DFT results

At the PET-OMat-S (machine-learned potential) level, monoclinic Na3EuBi2S6 [C2/m, No. 12] shows a volume per atom of 24.4 A^3/atom.
According to DFT-LDA, monoclinic CuAl [Pm, No. 6] has a volume per atom of 12.9 A^3/atom. As measured, CuAl (C2/m) has a volume of 14.03 Å³/atom (diffraction).
According to SOGGA11, rhombohedral BaCrF6 [R-3m, No. 166] (4 GPa) has a mean density of states in a window of roughly ±0.2 eV centred on E_F of 0.992 states/eV per atom, a degree of spin polarisation around E_F of 100 % and a largest single-site spin moment (m_max) of 1.926 Bohr magnetons.
According to hybrid DFT (HSE06), rhombohedral Sc2Au3In2 [R-3m, No. 166] (keeping the Sc2Rh3In2 lattice) has a theoretical E_g of 0.00 eV.
At the DFT-LDA level, tetragonal AlPSe4 [I-4, No. 82] (keeping the AlPS4 lattice) shows a theoretical E_g of 0.26 eV.
According to DFT (r2SCAN), rhombohedral CdGa4P4Se [R3m, No. 160] has a frequency of the lowest Γ-point optical mode (negative values denote imaginary frequencies) of 37.35 cm^-1, a direction-averaged optical dielectric constant of 9.026 and an isotropically averaged refractive index n(λ → ∞) of 3.004.
At the DFT (PBEsol) level, tetragonal Ti2PtIn [P4/mmm, No. 123] shows a density ρ of 10.19 g/cc, a nearest-neighbor distance averaged over all atoms of 2.820 Å, a lattice parameter a of 3.988 Å, a lattice parameter c of 4.155 Å and a mean distance between the platinum site and the 12 closest atoms of 2.860 Å.
According to r2SCAN+D3(BJ)-ATM, BaAl2O4 [P6322] has a volume per atom of 14.8 A^3/atom. Experimentally, it has a volume of 14.88 Å³/atom (diffraction).
According to BEEF-vdW, FeIr7 [Fm-3m] (at 20 GPa) (remark: not the ground state) has a magnetization M of 0.46 μB/atom.
According to DFT (PBEsol), sinoite (disilicon dinitride oxide) has a volume per atom of 12.0 A^3/atom. In the lab, Si2N2O (Cmc21) shows a volume of 11.82 Å³/atom (diffraction).
At the DFT (PBEsol) level, tetragonal KLiMgSe2 [I-4m2, No. 119] shows a theoretical E_g of 2.37 eV.
According to hybrid DFT (HSE06), tetragonal Au2ZnSiTe4 [I-4, No. 82] (keeping the Ag2ZnSiTe4 lattice) has a theoretical direct band gap of 0.512 eV.